{"formula": "sillenite Bi12TiO20", "xc": "rev-vdW-DF2", "isotropic shear modulus [GPa]": 32.3, "isotropic Young's modulus [GPa]": 81.9, "isotropic Poisson's ratio": 0.267, "elastic constant C11 [GPa]": 122, "elastic constant C12 [GPa]": 27.1, "elastic constant C13 [GPa]": 27.1, "observed": "C11 125 GPa (295 K), C12 28 GPa (295 K)"}